## I2S [P4_2/mnm, tetragonal], using the SeI2 cell parameters
DFT (LDA) results
remark: doubtful
me*: 0.29 m₀

## γ-ClCu
DFT-r2SCAN results
theoretical E_gap: 1.13 eV
experiment: band gap = 3.4 eV